Calculated properties

[r2SCAN] ArEr9Ni18Al27 (P6/mmm), no spin (remark: 4f levels left out): calculated bandgap energy = 0.0 eV
[HSE06] Ba2WO5 (No. 1): calculated bandgap energy = 4.4 eV; vs experimental value: Ba2WO5 (Pnma): band gap = 3.9 eV (powder, UV-vis diffuse reflectance)